1. epsilon-ZrH2 [I4/mmm]: WC density of states within about 0.2 eV of the Fermi energy 0.194 states/eV per atom, average electron speed at the Fermi level 4.545 10⁵ m/s, Drude plasma energy ħω_p averaged over directions 3.733 eV, free-carrier plasma energy in the ab plane 3.644 eV, unscreened plasma frequency along c 3.905 eV, ρ_0λ averaged over transport directions 19.36 10⁻¹⁶ Ω m²
2. CuRh [P3m1]: GGA-PBE density of states within about 0.2 eV of the Fermi energy 1.047 states/eV per atom, average electron speed at the Fermi level 3.405 10⁵ m/s, Drude plasma energy ħω_p averaged over directions 5.790 eV, free-carrier plasma energy in the ab plane 6.123 eV, unscreened plasma frequency along c 5.060 eV, ρ_0λ averaged over transport directions 7.197 10⁻¹⁶ Ω m²
3. ZnSe [P6_3/mmc]: r²SCAN density of states within about 0.2 eV of the Fermi energy 0.076 states/eV per atom, relative energy vs. the sphalerite-type polymorph 340.7 meV per atom
4. fluorite-type CoSi2, -1% [110] uniaxial strain: LDA density of states within about 0.2 eV of the Fermi energy 0.332 states/eV per atom, average electron speed at the Fermi level 7.592 10⁵ m/s, E(ε) − E(0) 0.812 meV per atom, uniaxial stress σ (positive in tension) -2.140 GPa
5. alpha-MoB2: r²SCAN density of states within about 0.2 eV of the Fermi energy 0.477 states/eV per atom, average electron speed at the Fermi level 6.699 10⁵ m/s, Drude plasma energy ħω_p averaged over directions 8.382 eV, free-carrier plasma energy in the ab plane 8.019 eV, unscreened plasma frequency along c 9.064 eV, ρ_0λ averaged over transport directions 5.216 10⁻¹⁶ Ω m²
6. B2 AlNi [Pm-3m]: LDA density of states within about 0.2 eV of the Fermi energy 0.396 states/eV per atom, average electron speed at the Fermi level 7.463 10⁵ m/s
7. Nb2TaHfN4 [P-6m2]: LDA density of states within about 0.2 eV of the Fermi energy 0.182 states/eV per atom
8. C15 ZrZn2 [Fd-3m]: GGA-PBE density of states within about 0.2 eV of the Fermi energy 1.277 states/eV per atom
9. rutile RuO2, -1% [001] uniaxial strain: r²SCAN density of states within about 0.2 eV of the Fermi energy 0.501 states/eV per atom, Drude plasma energy ħω_p averaged over directions 3.453 eV, free-carrier plasma energy in the ab plane 3.491 eV, unscreened plasma frequency along c 3.376 eV, ρ_0λ averaged over transport directions 13.41 10⁻¹⁶ Ω m², product of resistivity and electron mean free path in the ab plane 13.24 10⁻¹⁶ Ω m² [expt.: unstrained RuO2 (P42/mnm): plasma energy 5.22 eV (Drude term of Drude-Lorentz fit, bulk), plasma energy 3.16 eV (in the basal plane, reflectivity)]
10. SnIn2Au [P-6m2]: GGA-PBEsol density of states within about 0.2 eV of the Fermi energy 0.401 states/eV per atom, Drude plasma energy ħω_p averaged over directions 8.101 eV, free-carrier plasma energy in the ab plane 7.950 eV, unscreened plasma frequency along c 8.395 eV, ρ_0λ averaged over transport directions 9.623 10⁻¹⁶ Ω m², product of resistivity and electron mean free path in the ab plane 10.03 10⁻¹⁶ Ω m²
11. CsCl-type CdSr, +1.12% shear, axes [001] and [110]: r²SCAN density of states within about 0.2 eV of the Fermi energy 0.687 states/eV per atom, average electron speed at the Fermi level 6.276 10⁵ m/s, E(ε) − E(0) 0.262 meV per atom, shear stress component 0.227 GPa
12. AlCuAg [P3m1]: r²SCAN density of states within about 0.2 eV of the Fermi energy 0.292 states/eV per atom, average electron speed at the Fermi level 9.587 10⁵ m/s, modulus of rigidity (Hill average) 38.27 GPa, Hill Young's modulus E_H 103.5 GPa, C11 175.7 GPa, C12 96.95 GPa
13. NiAs-type CuSn, under uniaxial strain of +2% in the [0001] direction, other dimensions fixed: GGA-PBE density of states within about 0.2 eV of the Fermi energy 0.336 states/eV per atom, average electron speed at the Fermi level 11.44 10⁵ m/s
14. bcc Nb, -1% [110] uniaxial strain: PW91 density of states within about 0.2 eV of the Fermi energy 1.533 states/eV per atom, average electron speed at the Fermi level 5.553 10⁵ m/s
15. MoAlC2 [P-6m2], constrained to the AlNbC2 lattice: r²SCAN density of states within about 0.2 eV of the Fermi energy 0.263 states/eV per atom, average electron speed at the Fermi level 7.116 10⁵ m/s
16. Ni3O [P6_322]: GGA-PBEsol density of states within about 0.2 eV of the Fermi energy 1.387 states/eV per atom, spin polarisation of the electronic states near the Fermi level 4.21 %, largest local magnetic moment (spin contribution) 0.281 μB
17. AlLaGe [I4_1md]: PBE+D3(BJ) (remark: doubtful) density of states within about 0.2 eV of the Fermi energy 0.189 states/eV per atom
18. TiHfN2 [P4/nmm]: PW91 density of states within about 0.2 eV of the Fermi energy 0.386 states/eV per atom
19. MoGeSi [Fdd2]: LDA (remark: doubtful) density of states within about 0.2 eV of the Fermi energy 0.244 states/eV per atom
20. alpha-Mg: rSCAN density of states within about 0.2 eV of the Fermi energy 0.363 states/eV per atom, average electron speed at the Fermi level 9.407 10⁵ m/s
21. Mo2NP [P-6m2]: LDA density of states within about 0.2 eV of the Fermi energy 0.613 states/eV per atom, average electron speed at the Fermi level 4.073 10⁵ m/s
22. CoAs [P6_3/mmc]: r²SCAN density of states within about 0.2 eV of the Fermi energy 0.568 states/eV per atom, average electron speed at the Fermi level 5.107 10⁵ m/s, Drude plasma energy ħω_p averaged over directions 5.891 eV, free-carrier plasma energy in the ab plane 6.122 eV, unscreened plasma frequency along c 5.399 eV, ρ_0λ averaged over transport directions 8.188 10⁻¹⁶ Ω m²
23. rock-salt HfN [Fm-3m], +2.4% biaxial strain in the (110) plane, other dimensions held: r²SCAN density of states within about 0.2 eV of the Fermi energy 0.313 states/eV per atom, average electron speed at the Fermi level 10.57 10⁵ m/s, Drude plasma energy ħω_p averaged over directions 8.952 eV, ρ_0λ averaged over transport directions 6.862 10⁻¹⁶ Ω m², E(ε) − E(0) 26.13 meV per atom, average in-plane stress (tensile positive) 14.17 GPa [expt.: HfN (Fm-3m): plasma energy 8.09 eV (film, 295 K, Drude-Lorentz fit to published optical spectra)]
24. WSi [Pm-3m]: PW91 density of states within about 0.2 eV of the Fermi energy 1.100 states/eV per atom
25. AuLaGe [P6_3mc], -1.5% isotropic strain within the (0001) plane: r²SCAN (remark: doubtful) density of states within about 0.2 eV of the Fermi energy 0.286 states/eV per atom
26. Pt2Si [I4/mmm], at 2.5 GPa: optB88-vdW density of states within about 0.2 eV of the Fermi energy 0.256 states/eV per atom, average electron speed at the Fermi level 10.41 10⁵ m/s
27. cubic TaC, +1.2% [001] uniaxial strain: r²SCAN density of states within about 0.2 eV of the Fermi energy 0.305 states/eV per atom, average electron speed at the Fermi level 9.920 10⁵ m/s, Drude plasma energy ħω_p averaged over directions 8.379 eV, free-carrier plasma energy in the ab plane 8.416 eV, unscreened plasma frequency along c 8.305 eV, ρ_0λ averaged over transport directions 7.059 10⁻¹⁶ Ω m² [expt.: unstrained TaC (Fm-3m): plasma energy 7.9 eV (fit to optical phase data)]
28. ZnLa [Pm-3m]: revTPSS density of states within about 0.2 eV of the Fermi energy 0.971 states/eV per atom, average electron speed at the Fermi level 4.534 10⁵ m/s
29. B2 CuPd, +2% [110] uniaxial strain: GGA-PBEsol (remark: doubtful) density of states within about 0.2 eV of the Fermi energy 0.726 states/eV per atom
30. AlAg2Y [Fm-3m]: GGA-PBEsol density of states within about 0.2 eV of the Fermi energy 0.368 states/eV per atom, average electron speed at the Fermi level 6.611 10⁵ m/s, modulus of rigidity (Hill average) 20.83 GPa, Hill Young's modulus E_H 58.24 GPa, C11 115.2 GPa, C12 85.19 GPa
31. IrRu [P-3m1]: LDA density of states within about 0.2 eV of the Fermi energy 0.826 states/eV per atom, average electron speed at the Fermi level 5.512 10⁵ m/s
32. Hf3ZrC4 [Pmmm], constrained to the ZrTa3C4 lattice: GGA-PBEsol density of states within about 0.2 eV of the Fermi energy 0.138 states/eV per atom